Simulation summary

[DFT-PBEsol] AlB2-type VB2 [P6/mmm], at 16 GPa: volume = 7 Å³ per atom [experiment: VB2 (P6/mmm) at ambient pressure: volume = 7.93 Å³/atom (295 K, diffraction)]
[PET-OMat-S (machine-learned potential)] Mg4As2S [P3m1], P3m1-ordered, unlike-pair fraction 50%: volume = 28 Å³ per atom
[DFT-PBEsol] MoZr3N4 [Cmmm], +1.5% strain applied along the [010] axis: volume = 11 Å³ per atom
[PBE+D3(BJ)] GaAuCl4 [C2/m]: volume = 23 Å³ per atom
[DFT-PBE] Ni4CoSi10 [C2/m], -1% (001) biaxial strain: volume = 13 Å³ per atom
[GFN1-xTB (tight binding)] rutile TiO2 [P42/mnm], +2% strain applied along the [100] axis: volume = 9 Å³ per atom [experiment: unstrained TiO2 (P42/mnm): volume = 10.41 Å³/atom (diffraction)]
[MACE-MPA-0 (machine-learned potential)] AlTi6SiC4 [P-6m2]: volume = 12 Å³ per atom
[PBE+D3] rock-salt NaCl, +3% strain applied along the [111] axis: volume = 23 Å³ per atom [experiment: unstrained NaCl (Fm-3m): volume = 22.43 Å³/atom (diffraction)]
[MACE-MPA-0 (machine-learned potential)] LuSi2TaO8 [I-4m2]: volume = 11 Å³ per atom
[MACE-MPA-0 (machine-learned potential)] Co4Mn2PdNiO8 [C2/m]: volume = 11 Å³ per atom
[MACE-MPA-0 (machine-learned potential)] GeSi3O8 [P321], P321-ordered, unlike-pair fraction 12%: volume = 17 Å³ per atom
[DFT-PBEsol] ZrHfN2 [P3m1]: volume = 12 Å³ per atom
[PET-OMat-S (machine-learned potential)] Tl2Ga2SbBi3 [Pm], -1.2% (001) biaxial strain: volume = 31 Å³ per atom
[SevenNet-0 (machine-learned potential)] ilmenite-type SnMgO3: volume = 12 Å³ per atom
[DFT-PBEsol] AlScN2 [P3m1], -2.4% strain applied along the [11-20] axis: volume = 12 Å³ per atom
[PW91] MoSiC2 [R3m]: volume = 12 Å³ per atom